Computed values

According to HISS, CsSeO4 (P-1, no. 2) (remark: without LO-TO splitting) has a highest Γ-point phonon frequency of 1048 cm^-1.
At the HSE06+D3(BJ) level, β-divanadium pentoxide (P2_1/m, no. 11) (ε_[100] = -1.2%, uniaxial) (remark: without LO-TO splitting) shows a highest Γ-point phonon frequency of 1162 cm^-1. Experimentally, unstrained V2O5 (P21/m) has a highest zone-centre phonon of 1017 cm⁻¹ (powder, Raman spectroscopy).
According to PET-OMAD-S (machine-learned potential), the Ta-Nb-Mo compound TaNb4Mo (Cmmm, no. 65) (ε_[100] = -1%, uniaxial) (remark: without LO-TO splitting) has a highest Γ-point phonon frequency of 225 cm^-1.
At the HSE level, CaCuMgSi2 (calcium copper magnesium silicide) (I-4m2, no. 119) (remark: without LO-TO splitting) shows a highest Γ-point phonon frequency of 453 cm^-1.
According to GGA-PBEsol, magnesium germanium nitride (R-3m, no. 166) (ε_[11-20] = -1%, uniaxial) (remark: without LO-TO splitting) has a highest Γ-point phonon frequency of 677 cm^-1.
At the SOGGA11 level, Rb2AuCuSe2 (rubidium gold copper selenide) (C2/m, no. 12) (remark: without LO-TO splitting) shows a highest Γ-point phonon frequency of 290 cm^-1.
According to r²SCAN, copper (R-3m, no. 166) (remark: without LO-TO splitting) has a highest Γ-point phonon frequency of 233 cm^-1.
At the GGA-PBEsol level, GaInCu2Se3S (P1, no. 1) (remark: without LO-TO splitting) shows a highest Γ-point phonon frequency of 315 cm^-1.
At the PET-OMAD-S (machine-learned potential) level, Al3Ga2InAs4Sb2 (Cm, no. 8) (ε_[100] = -1.5%, uniaxial) (remark: without LO-TO splitting) shows a highest Γ-point phonon frequency of 350 cm^-1.
According to r²SCAN, ordered Sn0.125Si0.375Ge0.5 (R3m, no. 160) (remark: without LO-TO splitting) has a highest Γ-point phonon frequency of 404 cm^-1.
According to DFT-LDA, α-carbon monoxide (remark: without LO-TO splitting) has a highest Γ-point phonon frequency of 2212 cm^-1. Measurements on it find a highest zone-centre phonon of 2139 cm⁻¹ (Raman scattering).
At the r²SCAN level, Hg3SeTe2 (Imm2) (remark: without LO-TO splitting) shows a highest Γ-point phonon frequency of 160 cm^-1.
According to HSE, AuGeAs2 (C2/m, no. 12) ((010)-plane biaxial strain: +0.75%) (remark: without LO-TO splitting) has a highest Γ-point phonon frequency of 265 cm^-1.
According to MACE-MPA-0 (machine-learned potential), Ag3VS3Se (R3m) (remark: without LO-TO splitting) has a highest Γ-point phonon frequency of 402 cm^-1.
At the CHGNet 0.3.0 (machine-learned potential) level, LaLuV2O8 (lanthanum lutetium vanadium oxide) (I-4m2, no. 119) (same cell size and shape as LuInV2O8) (remark: without LO-TO splitting) shows a highest Γ-point phonon frequency of 924 cm^-1.
At the r²SCAN level, the W-Pt-Cu compound WPtCu (P4/nmm, no. 129) ((110)-plane biaxial strain: +1%) (remark: without LO-TO splitting) shows a highest Γ-point phonon frequency of 224 cm^-1.
According to rev-vdW-DF2, the Ni-Bi compound NiBi2 (C2/m, no. 12) (ε_[001] = +2.4%, uniaxial) (remark: without LO-TO splitting) has a highest Γ-point phonon frequency of 209 cm^-1.
According to r²SCAN, AuAgF6 (R-3) (remark: without LO-TO splitting) has a highest Γ-point phonon frequency of 582 cm^-1.
At the r²SCAN level, ScZr3C (scandium zirconium carbide) (Pm-3m, no. 221) (remark: without LO-TO splitting) shows a highest Γ-point phonon frequency of 498 cm^-1.
At the GGA-PBEsol level, TiHfGe2O8 (I-4, no. 82) (remark: without LO-TO splitting) shows a highest Γ-point phonon frequency of 778 cm^-1.
At the r²SCAN level, Ga2Na2OSe3 (C2, no. 5) (remark: without LO-TO splitting) shows a highest Γ-point phonon frequency of 623 cm^-1.
At the GGA-PBEsol level, Al4NPAs2 (P-42m, no. 111) ((001)-plane biaxial strain: -1%) (remark: without LO-TO splitting) shows a highest Γ-point phonon frequency of 510 cm^-1.
According to r²SCAN, TiMo7 (P4/mmm) (-3% biaxial strain in the (001) plane) (remark: without LO-TO splitting) has a highest Γ-point phonon frequency of 323 cm^-1.
According to r²SCAN, yttrium monoaluminate (Imma, no. 74) (ε_[100] = -1%, uniaxial) (remark: without LO-TO splitting) has a highest Γ-point phonon frequency of 787 cm^-1.